* Zn2MgO3 [P3m1], at 20 GPa: vdW-DF-C09 atomic volume 10.6 Å³/atom
* HgPb4Se2Te3 [R3m]: r²SCAN atomic volume 31.7 Å³/atom
* GeAsSe [C2/m]: HSE06+D3(BJ) atomic volume 23.1 Å³/atom; vs experiment: GeAsSe (Pnna): volume = 24.94 Å³/atom (diffraction)
* ZnCo2Ge2 [P-3m1]: r²SCAN atomic volume 13.2 Å³/atom
* Sn2In7 [P-31m]: OFR2 atomic volume 25.8 Å³/atom
* AlAu2Zr [Immm]: HSE03 atomic volume 18.1 Å³/atom
* NbSn3S8 [P-3m1], at 2 GPa: rVV10 atomic volume 22.0 Å³/atom
* BaO3 [Aea2], at 5 GPa: HSE06 atomic volume 15.5 Å³/atom